{"compound": "AlIn7P8", "space_group": "P-6m2", "method": "vdW-DF-cx", "remark": "doubtful", "DOS within ~0.4 eV of EF [states/eV per atom]": 0.104}
{"compound": "rhombohedral AgBiSe2", "space_group": "R-3m", "system": "+2.4% biaxial strain in the (11-20) plane, other dimensions held", "method": "DFT-PBEsol", "calculated energy band gap [eV]": 0.00, "measured": "unstrained AgBiSe2 (P-3m1): band gap 0.6 eV (at an unstated temperature)"}